* PtPdAgMg [Pmmm]: DFT-PBEsol theoretical Eg 0.00 eV
* LaScO3 [P63/mmc]: GAM mean electronic dielectric constant ε∞ 4.429, long-wavelength refractive index n∞ averaged over polarisation directions 2.105, optical birefringence (extraordinary minus ordinary) 0.051; vs experimental value: LaScO3 (Pnma): refractive index 2.15 (film, ellipsometry at 400 nm)
* Ge5Si [I-4m2], +0.8% biaxial strain in the (001) plane: GFN1-xTB (tight binding) theoretical Eg 0.18 eV
* monoclinic Ca₂O₆PbSn [P2₁/c, monoclinic]: DFT-r2SCAN mean atomic volume 13.0 Å3/atom
* TiAg [P4/mmm]: EAM (force field) largest normal-mode wavenumber at the simulation cell's Brillouin-zone center 257.0 cm⁻¹
* delafossite ScCuO2 [R-3m]: DFT-PBEsol static dielectric constant κ 13.6
* Na2ZnGeS3Te [Cm], on the lattice of Ag2ZnGeS3Te: WC theoretical Eg 0.87 eV
* orthorhombic manganese diantimonide [Pnnm, orthorhombic]: DFT-HSE06 (remark: doubtful: it relaxed to a cell whose proportions differ from the given one's by over 8%) mean density of states in a window of roughly ±0.2 eV centred on EF 0.246 states/eV per atom, spin polarisation in the vicinity of the Fermi level 37.06 %, largest on-site spin moment 4.544 μ_B; vs experimental value: ordered moment 2.7 μB (for Mn, 4 K, powder neutron diffraction)
* trigonal AsClTe [P3m1, trigonal]: HSE06+D3 mean atomic volume 26.8 Å3/atom
* Ta2ZrMoP4 [P3m1]: r2SCAN+SOC mean atomic volume 16.1 Å3/atom
* rhombohedral BiI₆Li₂Na [R3, rhombohedral], +1.5% biaxial strain in the (0001) plane: DFT-r2SCAN theoretical direct band gap 3.060 eV
* orthorhombic GeO₈Si₂Sn [Immm, orthorhombic]: DFT-r2SCAN (remark: without LO-TO splitting) ω_max(Γ) 912 cm⁻¹
* orthorhombic FHO [P2₁2₁2₁, orthorhombic], at 1 GPa: HSE06+D3 theoretical Eg 6.44 eV
* cubic CrV [Pm3̄m, cubic]: DFT-PBEsol mean atomic volume 11.9 Å3/atom
* AuGeAs [R3m]: HLE16 (remark: doubtful) mean electronic dielectric constant ε∞ 10.29, long-wavelength refractive index n∞ averaged over polarisation directions 3.207
* cubic LiRhSbY [F4̄3m, cubic]: optB88-vdW lowest Γ-point phonon frequency excluding acoustic modes (imaginary reported as negative) 125.9 cm⁻¹
* Cu2TiAs2 [P-3m1]: MACE-MPA-0 (machine-learned potential) lowest Γ-point phonon frequency excluding acoustic modes (imaginary reported as negative) 80.04 cm⁻¹
* trigonal Li₂Nb₂SSe₃ [P3m1, trigonal], -1.5% uniaxial strain along [11-20]: PET-OMAD-S+D3(BJ) (machine-learned potential) lowest Γ-point phonon frequency excluding acoustic modes (imaginary reported as negative) 55.86 cm⁻¹
* indium antimonide-IV [Cmcm, orthorhombic], +2.4% uniaxial strain along [001]: DFT-r2SCAN (remark: without LO-TO splitting) ω_max(Γ) 152 cm⁻¹; vs experimental value: unstrained InSb (zincblende, F-43m): highest zone-centre phonon 179.6 cm⁻¹ (300 K, polarized micro-Raman)
* hexagonal CoCu₂Sn₂ [P6̄m2, hexagonal]: r2SCAN+rVV10 mean atomic volume 15.8 Å3/atom
* In4SnO8 [C2/m]: DFT-r2SCAN (remark: doubtful) hole effective mass (harmonic mean over directions) 3.729 m_0
* trigonal Al₈Ca₃La [P3m1, trigonal]: DFT-PBEsol room-temperature resistivity 32.8 uOhm cm
* InAlS3 [R3m], +2.25% biaxial strain in the (0001) plane: vdW-DF2 mean atomic volume 25.4 Å3/atom
* orthorhombic AsPTaV [Imm2, orthorhombic]: rSCAN mean density of states in a window of roughly ±0.2 eV centred on EF 0.201 states/eV per atom, ⟨vF⟩ 2.818 10⁵ m/s
* PtZn2Ga [P4/mmm]: DFT-r2SCAN volumetric mass density 11.06 g cm⁻³, nearest-neighbor distance averaged over all atoms 2.533 Å, a 3.404 Å, length of lattice vector c 5.126 Å, Pt-site bond length averaged over the 10 nearest neighbours 2.683 Å
* TiIrAl [P-62m]: DFT-PBEsol E_f -0.85 eV per atom
* tetragonal Co₂FeNPd [P4/mmm, tetragonal]: optB86b-vdW net spin moment 1.20 μB per atom
* MgCd3SeTe3 [P3m1], -1.5% uniaxial strain along [11-20]: PET-MAD-S 1.6 (machine-learned potential) lowest Γ-point phonon frequency excluding acoustic modes (imaginary reported as negative) 21.74 cm⁻¹
* monoclinic GeSi₃Sn₄ [Cm, monoclinic]: DFT-PBEsol isotropic shear modulus μ (Hill approximation) 36.98 GPa, aggregate Young's modulus Y (VRH) 91.89 GPa, largest normal-mode wavenumber at the simulation cell's Brillouin-zone center 342.9 cm⁻¹, Ge₅Si₃–Sn₅Si₃ mixing energy (Cm endmembers as reference) 9.982 meV per atom, VRH Poisson's ratio 0.243, Vickers hardness HV from an empirical formula 5.583 GPa
* orthorhombic Se₄Sr₅Te [Immm, orthorhombic], +3.6% uniaxial strain along [001], other dimensions held: DFT-r2SCAN static dielectric constant κ 11.8
* monoclinic BiLi₂O₄Sb [P2/m, monoclinic]: DFT-HSE06 theoretical direct band gap 1.984 eV
* NbTi5C6 [P-3m1]: DFT-HSE06 mean density of states in a window of roughly ±0.4 eV centred on EF 0.158 states/eV per atom